With r²SCAN+rVV10, we obtain for TaNb2Te5 (space group C2/m) a cell volume per atom of 27 Å³/atom.
Calculations on tetragonal Sn2VO6 (space group P4_2/mnm, tetragonal) with r²SCAN+U+rVV10 yield a cell volume per atom of 11 Å³/atom.
With r²SCAN+U+rVV10, we obtain for triclinic BiMnF6 (space group P-1, triclinic) a cell volume per atom of 14 Å³/atom.
Calculations on triclinic Au2WSiTe5 (space group P-1, triclinic) with r²SCAN+rVV10 yield a cell volume per atom of 28 Å³/atom.
With r²SCAN+rVV10, we obtain for hexagonal Mn3C6N8S3 (space group P-6, hexagonal) a cell volume per atom of 14 Å³/atom.
With r²SCAN, we obtain for orthorhombic Ta7B2 (space group Pmmn, orthorhombic) a cell volume per atom of 15 Å³/atom.
Calculations on tetragonal calcium dicarbide (space group I4/mmm, tetragonal) with r²SCAN yield a cell volume per atom of 16 Å³/atom. Experimentally, CaC2 (P-1) has a volume of 16.32 Å³/atom (diffraction).
Calculations on monoclinic Ir3BSb (space group P2_1/m, monoclinic) with r²SCAN+rVV10 yield a cell volume per atom of 15 Å³/atom.
With r²SCAN, we obtain for rhombohedral CrPd5Ag4 (space group R-3m, rhombohedral) a cell volume per atom of 16 Å³/atom.
Calculations on tetragonal Co2Rh4Be3Al2 (space group I4mm, tetragonal) with r²SCAN yield a cell volume per atom of 11 Å³/atom.
With r²SCAN, we obtain for monoclinic BaTeO2(SO4) (space group P2_1/c, monoclinic) a cell volume per atom of 16 Å³/atom.
With r²SCAN+U, we obtain for orthorhombic InTiIrO5 (space group Pna2_1, orthorhombic) a cell volume per atom of 11 Å³/atom.
Calculations on Ag2TiNbS4 (space group P63/mmc) with r²SCAN+rVV10 yield a cell volume per atom of 17 Å³/atom.
Calculations on monoclinic YAu3P2 (space group C2/m, monoclinic) with r²SCAN+rVV10 yield a cell volume per atom of 20 Å³/atom.
Calculations on FeInSn2 (space group Immm) (no spin) with r²SCAN yield a cell volume per atom of 22 Å³/atom.
With r²SCAN, we obtain for triclinic BeB9O13(OH)3 (space group P1, triclinic) a cell volume per atom of 7 Å³/atom.
Calculations on cubic Hf3VRu8Ge4 (space group Pm-3m, cubic) with GGA-PBEsol yield a cell volume per atom of 14 Å³/atom.
With r²SCAN+rVV10, we obtain for orthorhombic TiP3N6 (space group Pca2_1, orthorhombic) a cell volume per atom of 11 Å³/atom.
With r²SCAN+rVV10, we obtain for orthorhombic Y2Cu2MgS5 (space group Cmc2_1, orthorhombic) a cell volume per atom of 20 Å³/atom.
Calculations on tetragonal Cd3SnP2S2 (space group P-4m2, tetragonal) with r²SCAN+rVV10 yield a cell volume per atom of 25 Å³/atom.
With r²SCAN+U, we obtain for orthorhombic ThVO3 (space group Pnma, orthorhombic) a cell volume per atom of 13 Å³/atom.
With r²SCAN, we obtain for orthorhombic Co2CuGe3 (space group Pnma, orthorhombic) a cell volume per atom of 13 Å³/atom.
Calculations on orthorhombic CoRhBi2 (space group Pmm2, orthorhombic) with vdW-DF-cx yield a cell volume per atom of 22 Å³/atom.
With r²SCAN+rVV10, we obtain for monoclinic Ba2SmMgN3 (space group P2_1, monoclinic) a cell volume per atom of 19 Å³/atom.